Simulation summary

compound; space group; case; experiment; theory; remark; result
sodium phosphide; P6/mmm, No. 191; -; -; TASK; -; calculated smallest direct gap 1.637 eV
Ca2MgNBi; P4/mmm, No. 123; -; -; DFT-r2SCAN; without LO-TO splitting; highest zone-center phonon frequency 415 cm-1
Mg2Zn2S2SeTe; Pm, No. 6; -; -; HISS; doubtful: it includes the strain energy of another functional's geometry; energy of mixing from Zn4S2SeTe and Mg4S2SeTe in the Pm structure -4.625 meV/atom
TaPt2; I4/mmm, No. 139; -; -; TM; -; calculated band gap 0.0 eV
Sc2ZrN3; Immm, No. 71; -; -; DFT-r2SCAN; -; "lattice constant a 3.203 Å; lattice constant b 4.516 Å; lattice constant c 9.605 Å; density 5.334 g/cm³; mean distance to the nearest neighbour 2.258 Å; shortest distance from N to its first shell of neighbours 2.258 Å"
Ni2Al; Cmc21, No. 36; at 2.5 GPa; -; DFT-r2SCAN; -; "longest distance from Al to its first shell of neighbours 2.567 Å; change in volume -1.380 %"
Rh2AlSi2; P-3m1, No. 164; on the lattice of Ni2AlSi2; -; DFT-r2SCAN; -; "mean distance to the nearest neighbour 2.276 Å; mean distance from the Rh site to its 8 nearest neighbours 2.394 Å"
Ta2Cu; P21/m, No. 11; -; -; DFT-PBEsol; without LO-TO splitting; highest zone-center phonon frequency 216 cm-1
LaHBr2; R3m, No. 160; -; -; M08-SO; -; calculated band gap 7.1 eV
Ge8SSe6Te; Cmmm, No. 65; -; -; PET-OMAD-S (machine-learned potential); -; lowest optical phonon at the zone centre (negative if imaginary) -86.76 cm⁻¹
Ta3C2S; P63/mmc, No. 194; on the lattice of Ta3B2S; -; WC; -; density of states within about 0.4 eV of the Fermi level 0.452 states/eV per atom
Pb2Te5; C2/m; -; -; DFT-HSE06; doubtful: it includes the strain energy of another functional's geometry; formation energy -0.1 eV/atom
Au3As; Pm-3m; -; -; r2SCAN+SOC; -; volume 29 Å³/atom
ScTiZr6Cu4; I4mm, No. 107; -; -; SevenNet-l3i5 (machine-learned potential); without LO-TO splitting; highest zone-center phonon frequency 204 cm-1
WSTe; Cm; -; -; optPBE-vdW; -; calculated band gap 0.4 eV
CsRbSn2O3; R-3m, No. 166; -2.4% biaxial strain in the (10-10) plane, other dimensions held; -; SCAN+rVV10; -; "energy relative to the unstrained cell 7.271 meV/atom; mean in-plane stress, positive in tension -1.897 GPa"
cadmium sulfide; P42/mnm, No. 136; -2.4% uniaxial strain along [110]; unstrained CdS (P63mc): band gap = 2.42 eV; DFT-HSE06; -; calculated smallest direct gap 1.962 eV
LaCu2AsP; I4mm, No. 107; -; -; DFT-PBEsol; -; "elastic constant C33 129.4 GPa; elastic constant C44 42.86 GPa; Drude plasma energy (mean over directions) 4.487 eV; Drude plasma energy (in the basal plane) 3.583 eV; Drude plasma energy (along c) 5.892 eV; resistivity times mean free path, ρλ (mean over directions) 17.35 10⁻¹⁶ Ω m²"
TiPtSi; F-43m, No. 216; +3% biaxial strain in the (110) plane; -; DFT-r2SCAN; -; volume 17 Å³/atom
T′-La2CuO4; I4/mmm; +2% biaxial strain in the (001) plane; unstrained La2CuO4 (Cmce): volume = 13.58 Å³/atom (diffraction); vdW-DF3-opt1; -; volume 15 Å³/atom
LuInV2O8; I-4, No. 82; -; -; PBEsol+U; doubtful; mean electron effective mass 1.95 m_e
LaBiO2S; P3m1, No. 156; -; -; DFT-PBEsol; -; "shear modulus (Hill average) 44.59 GPa; Young's modulus (Hill average) 117.5 GPa; elastic constant C11 160.7 GPa; elastic constant C12 82.16 GPa; elastic constant C13 80.54 GPa"
IrPdNi2Si2; P4mm, No. 99; -; -; DFT-PBEsol; -; volume 12 Å³/atom
CaMg2PAs; P3m1, No. 156; -; -; DFT-PBEsol; -; "lowest optical phonon at the zone centre (negative if imaginary) 134.3 cm⁻¹; mean electronic relative permittivity 8.685; long-wavelength refractive index (mean over directions) 2.947"